Simulation summary

Within vdW-DF-cx, C18H16N2O4 (P-1, no. 2) is found to have a theoretical band gap of 2.62 eV. MgTiF6 (P-31c, no. 163) (+1.5% [0001] uniaxial strain) was studied in r²SCAN, where its volume equals 12.1 Å³/atom. Within PET-MAD-S 1.6 (machine-learned potential), Pb3ZrTi2O9 (Pm, no. 6) (+2.4% [001] uniaxial strain) is found to have a volume of 13.6 Å³/atom. Pb2ZrSnO6 (Pmm2, no. 25) was studied in HSE06, where its theoretical band gap equals 3.86 eV. Within LDA, Ag2HgSiSeTe3 (Cm, no. 8) (remark: doubtful: the gap is so narrow that the bands may be inverted) is found to have a hole mass (harmonic mean over directions) of 0.873 m_e. Within PBEsol, WCo2 (Fd-3m, no. 227) is found to have a volume of 11.6 Å³/atom. BiSbSeTe2 (C2, no. 5) (external pressure of 3 GPa) was studied in PBEsol (remark: doubtful: the k-mesh, or the interpolation on it, may be too coarse), where its lattice constant a equals 10.06 Å, its lattice constant b equals 7.632 Å, its lattice constant c equals 7.517 Å, its density equals 8.040 g/cm³, its mean distance to the nearest neighbour equals 2.850 Å and its shortest distance from Te to its first shell of neighbours equals 2.919 Å. C2H6Cl2SO (P21) was studied in rVV10, where its lowest optical phonon at the zone centre (negative if imaginary) equals 30.39 cm⁻¹. CaYCu4 (F-43m, no. 216) was studied in r²SCAN (remark: without LO-TO splitting), where its top optical phonon equals 214 cm-1. WIrCoCu (F-43m) was studied in LDA, where its density of states within about 0.2 eV of the Fermi level equals 0.750 states/eV per atom, its mean Fermi velocity equals 2.433 10⁵ m/s, its spin polarisation near the Fermi level equals 23.09 % and its largest spin moment on one atom equals 0.803 μB. Zr2TiGe (Cmcm, no. 63) was studied in LDA+SOC, where its density of states within about 0.2 eV of the Fermi level equals 0.882 states/eV per atom. NaSbO3 (Cmcm, no. 63) (-2% [010] uniaxial strain) was studied in SevenNet-l3i5 (machine-learned potential), where its volume equals 11.8 Å³/atom. Experiment gives unstrained NaSbO3 (R-3) a volume of 12.92 Å³/atom (diffraction). Within PBEsol+U, MgSn (Pm-3m, no. 221) is found to have a density of states within about 0.2 eV of the Fermi level of 0.479 states/eV per atom. ε-Bi2O3 (Pccn, no. 56) (+1% [100] uniaxial strain) was studied in HSE06, where its onset of strong absorption (10 per μm) equals 4.125 eV, its reflectance at 589 nm equals 15.73 %, its refractive index at 589 nm equals 2.314, its extinction coefficient at 589 nm equals 0.000, its refractive index at 193 nm equals 2.458 and its extinction coefficient at 193 nm equals 1.539. Experiment gives unstrained Bi2O3 (monoclinic, P21/c) a refractive index of 2.45 (at 589 nm, only one index listed). Cu4CdHgSn2Te8 (Amm2, no. 38) (external pressure of 8 GPa) was studied in r²SCAN, where its longest distance from Cu to its first shell of neighbours equals 2.478 Å and its change in volume equals -11.49 %. YSc5SiSe3S2 (Cm, no. 8) was studied in PBEsol, where its density of states within about 0.4 eV of the Fermi level equals 0.436 states/eV per atom. SrMgCr2O8 (I-4m2) was studied in r²SCAN, where its theoretical smallest direct gap equals 2.607 eV. Within LDA+U, CrNiF6 (R-3, no. 148) (-3% biaxial strain in (0001), no Poisson relaxation) is found to have a net moment of 0.00 μB/atom. Within SevenNet-l3i5 (machine-learned potential), In7N3Sb2As2 (P1, no. 1) (remark: without LO-TO splitting) is found to have a top optical phonon of 370 cm-1. Within r²SCAN, CrO (P-62m) (remark: not the ground state) is found to have a density of states within about 0.2 eV of the Fermi level of 0.557 states/eV per atom, a spin polarisation near the Fermi level of 82.88 % and a largest spin moment on one atom of 3.331 μB. Within EV93, AgBi2S3F (P21/m, no. 11) is found to have a mean electron mass of 0.48 m_e. MgPd2Zn (P4/mmm) (P4/mmm order with 33% unlike pairs) was studied in HSE06 (remark: doubtful: it includes the strain energy of another functional's geometry), where its energy relative to the Fm-3m order equals 8.527 meV/atom. Within r²SCAN, RhIn (C2/m, no. 12) is found to have a reflectance at 589 nm of 52.09 %, a refractive index at 589 nm of 2.360, an extinction coefficient at 589 nm of 2.901, a refractive index at 193 nm of 1.691 and an extinction coefficient at 193 nm of 2.067. Within PET-OMat-S (machine-learned potential), SmRhP (I41md, no. 109) is found to have a bulk modulus of 128 GPa. Within r²SCAN, Ca3Re2O7 (I4/mmm, no. 139) is found to have a volume of 12.4 Å³/atom. C16H24Cl2N2O4 (P-1) (+2% biaxial strain in the (001) plane) was studied in PBEsol+D3(BJ), where its theoretical smallest direct gap equals 1.587 eV. Within r²SCAN, Sc4WMn5 (P4/mmm, no. 123) (ferromagnetic) is found to have a net moment of 1.38 μB/atom. Y2FeMoCSi2 (Cm) was studied in HSE06, where its density of states within about 0.2 eV of the Fermi level equals 0.348 states/eV per atom. ZrTiPt10P2 (I4/mmm, no. 139) was studied in PET-MAD-S 1.6 (machine-learned potential), where its lowest optical phonon at the zone centre (negative if imaginary) equals 66.32 cm⁻¹. Within LDA, C4N5S3 (P-1, no. 2) is found to have a density of states within about 0.4 eV of the Fermi level of 0.170 states/eV per atom. Sc2AlNbO7 (C2/m, no. 12) (C2/m configuration, 100% heteroatomic pairs) was studied in SevenNet-l3i5 (machine-learned potential), where its energy of formation equals -3.08 eV/atom. Within r²SCAN, CuC2N3 (Pnma, no. 62) (external pressure of 8 GPa) is found to have a hole mass (harmonic mean over directions) of 2.471 m_e.